Computed values

[r²SCAN] Au2PbP2 (Cmcm): V/N = 21.1 A^3/atom [experimental value: volume 20.64 Å³/atom (diffraction)]
[r²SCAN] LaY6Ni (P-3m1): V/N = 31.4 A^3/atom
[r²SCAN] CsSnI3 (P4/mbm): V/N = 47.5 A^3/atom [experimental value: CsSnI3 (Pnma): volume 43.59 Å³/atom (300 K, diffraction)]
[r²SCAN] Ba(SCN)2 (C2/c): V/N = 21.7 A^3/atom [experimental value: volume 21.29 Å³/atom (diffraction)]
[r²SCAN] TiTaB (Cmcm): V/N = 13.1 A^3/atom
[r²SCAN] SbS2 (C2/m): V/N = 28.1 A^3/atom
[r²SCAN] K2UTiO6 (C2/m): V/N = 13.8 A^3/atom
[r2SCAN+rVV10] KNi2Te2 (I4/mmm): V/N = 23.4 A^3/atom
[r2SCAN+rVV10] TiSnO3 (R3m): V/N = 12.5 A^3/atom
[r2SCAN+D4] WO2Br2 (Fmm2): V/N = 22.5 A^3/atom
[r²SCAN] Pt(CN)2 (Amm2): V/N = 18.0 A^3/atom
[r²SCAN] YCrS3 (Pnma): V/N = 18.2 A^3/atom
[r2SCAN+rVV10] Tl2AsF5 (Fmm2): V/N = 18.4 A^3/atom
[r²SCAN] Li5Nb5W3O24 (R3): V/N = 11.3 A^3/atom
[r2SCAN+rVV10] LiBeBr3 (P42/mnm): V/N = 25.8 A^3/atom
[HSE] SrMg2N2 (P-3m1): V/N = 14.2 A^3/atom
[r²SCAN] CaGaSn (P6_3/mmc): V/N = 25.6 A^3/atom
[r²SCAN] LiSrBr3 (Cmcm): V/N = 27.0 A^3/atom
[r²SCAN] Ca3Pd2Zn4Ga5 (Immm): V/N = 18.2 A^3/atom
[r2SCAN+rVV10] Cs2TeSe2 (Cmc2_1): V/N = 38.5 A^3/atom
[r²SCAN] PtZn4Tl6S4 (P3m1): V/N = 24.0 A^3/atom
[r2SCAN+rVV10] YBF (Cmcm): V/N = 13.1 A^3/atom
[HSE] Mg8H15F (Cm): V/N = 15.6 A^3/atom
[GGA-PBEsol] K2AgBi (Cmcm): V/N = 34.6 A^3/atom [experimental value: K2AgBi (C2221): volume 35.01 Å³/atom (diffraction)]